Computed values

Calculations on Zr5Tl (Amm2) with PET-OMat-S (machine-learned potential) yield an elastic Debye temperature θ_D of 243.9 K.
With GW (G0W0 from PBE), we obtain for CaPb2Hf3O9 (Cmmm) (under 1.5 GPa pressure) a calculated E_g^dir of 3.778 eV.
With B3LYP, we obtain for caesium hexafluoroplatinate(IV) (Cs2PtF6) (P-3m1) ([1-100], [11-20] shear strain component = +2.25%) a calculated electronic band gap of 5.03 eV.
Calculations on TeAsI (P3m1) with HSE06+D3 yield a bulk modulus B_0 of 21 GPa.
Calculations on Sc3VO6 (R3) with r²SCAN yield a calculated electronic band gap of 0.00 eV.
With r²SCAN, we obtain for ordered In0.8Al0.2N (Cm) (-1% biaxial strain parallel to (001)) a V/N of 14.3 Å3/atom.
Calculations on GdNiBi2 (P4/nmm) with GGA-PBEsol yield a magnetic moment per atom of 1.75 Bohr magnetons per atom.
Calculations on AlIn2Sb3 (Imm2) (+1% uniaxial strain along [100]) with r²SCAN yield a V/N of 27.1 Å3/atom.
With DFT-LDA, we obtain for Ba2AsTaO6 (Fm-3m) (remark: without LO-TO splitting) a highest-frequency Γ mode without LO–TO splitting of 793 1/cm.
With HSE, we obtain for Pt2AgS4 (P2/m) a calculated E_g^dir of 1.617 eV.
With HSE, we obtain for alpha-tellurium(IV) oxide (+3% biaxial strain in (001), no Poisson relaxation) an onset of the high-absorption region (α ≥ 10/μm) of 4.567 eV, a power reflection coefficient at 589 nm of 12.86 %, a RI at 589 nm of 2.118, an extinction coefficient at 589 nm of 0.000, a RI at 193 nm of 1.872 and an extinction coefficient at 193 nm of 1.207. When unstrained TeO2 (tetragonal, P41212) is measured, the refractive index is 2.3 (single crystal, at 630 nm).
Calculations on Zr3MoCo2Cu2 (P4mm) with r²SCAN yield a single-crystal elastic constant C33 of 184.1 GPa, a single-crystal elastic constant C44 of 55.94 GPa, a Poisson's ratio (Hill) of 0.362, a v_L (polycrystal) of 5.122 km s⁻¹, a transverse sound velocity v_t of the polycrystalline aggregate of 2.379 km s⁻¹ and an elastic Debye temperature θ_D of 318.9 K.
Calculations on Co5CuAl4 (P4/mmm) (under 10 GPa pressure) with rVV10 yield a near-Fermi-level density of states (DOS, window half-width ≈ 0.2 eV) of 0.661 states/eV per atom, a spin polarization ratio near the Fermi energy of -26.98 % and a maximum spin magnetic moment on a single atom of 0.298 μB.
With GGA-PBEsol, we obtain for Al2SSeTe (P1) (remark: doubtful: it relaxed to a cell whose proportions differ from the given one's by over 8%) a median optical transition energy of 5.105 eV.
Calculations on ordered Sn0.125Ge0.125Si0.75 (I-4) with GFN1-xTB (tight binding) yield a V/N of 23.3 Å3/atom.
With r²SCAN, we obtain for MoRuIrO6 (P-3m1) (P-3m1 ordering, 0% unlike pairs) a formation energy per atom of -1.18 eV atom⁻¹.
Calculations on K2Na2PoS (P4/nmm) with r²SCAN yield a calculated E_g^dir of 1.953 eV.
Calculations on Ta2Ni (I4/mmm) with PET-OMat-S (machine-learned potential) yield a V/N of 15.7 Å3/atom. In experiments on Ta2Ni (I4/mcm), the volume is 15.69 Å³/atom (diffraction).
Calculations on GaBP2 (P3m1) with SevenNet-l3i5 (machine-learned potential) yield a single-crystal elastic constant C44 of 46.07 GPa, a Poisson's ratio (Hill) of 0.273, an empirical-model Hv of 7.593 GPa, a v_L (polycrystal) of 6.509 km s⁻¹, a transverse sound velocity v_t of the polycrystalline aggregate of 3.640 km s⁻¹ and an elastic Debye temperature θ_D of 482.9 K.
With r²SCAN, we obtain for ordered Ba1.5Sr0.5PdO3 (C2) a formation energy per atom of -2.25 eV atom⁻¹.
With OFR2, we obtain for V2CrSi6 (C222) (+3% biaxial strain in (100), no Poisson relaxation) a near-Fermi-level density of states (DOS, window half-width ≈ 0.2 eV) of 0.622 states/eV per atom.
With SevenNet-0 (machine-learned potential), we obtain for Ta2Co (I4/mcm) a single-crystal elastic constant C44 of 38.03 GPa, a Poisson's ratio (Hill) of 0.421, a v_L (polycrystal) of 4.362 km s⁻¹, a transverse sound velocity v_t of the polycrystalline aggregate of 1.607 km s⁻¹ and an elastic Debye temperature θ_D of 217.3 K.
Calculations on Pd3In2 (P-3m1) with PET-OMat-S (machine-learned potential) yield a V/N of 19.6 Å3/atom.
With vdW-DF-C09, we obtain for Ca2Ir2Al (Immm) (+1.5% uniaxial strain along [001], other dimensions held) a near-Fermi-level density of states (DOS, window half-width ≈ 0.2 eV) of 0.461 states/eV per atom.
With GW (G0W0 from r2SCAN), we obtain for calcium thioaluminate (CaAl2S4) (I422) (uniaxial strain ∥ [100]: +1.6%, transverse dimensions constant) a calculated electronic band gap of 5.51 eV. As measured, CaAl2S4 (Fddd) has an optical gap of 4.83 eV (at 13 K, by optical absorption, on a single crystal).
With vdW-DF-cx, we obtain for Ag2CuInS4 (Aem2) (remark: doubtful: it includes the strain energy of another functional's geometry) a formation energy per atom of -0.27 eV atom⁻¹.
With r²SCAN, we obtain for Ni2CoAuSe8 (C2/m) a near-Fermi-level density of states (DOS, window half-width ≈ 0.4 eV) of 0.421 states/eV per atom.
Calculations on Ni5B2 (Cmmm) with HSE yield a calculated electronic band gap of 0.00 eV.
With PET-OMat-S+D3(BJ) (machine-learned potential), we obtain for GaAl4As2Sb3 (I-4m2) (-1.5% biaxial strain in the (001) plane) a strain energy per atom of 3.335 meV per atom and an average of the two in-plane principal stresses (tension taken as positive) of -1.353 GPa.
Calculations on Eu3HgSTe3 (R3m) with MACE-MPA-0 (machine-learned potential) (remark: without LO-TO splitting) yield a highest-frequency Γ mode without LO–TO splitting of 188 1/cm.
With DFT-LDA, we obtain for IrAgCu2Ga4 (P3m1) (same cell size and shape as IrAgCu2Al4) a near-Fermi-level density of states (DOS, window half-width ≈ 0.2 eV) of 0.223 states/eV per atom.
With GGA-PBEsol, we obtain for L10 NbIr (under uniaxial strain of -2% in the [001] direction) (remark: doubtful) a strain energy per atom of 7.302 meV per atom.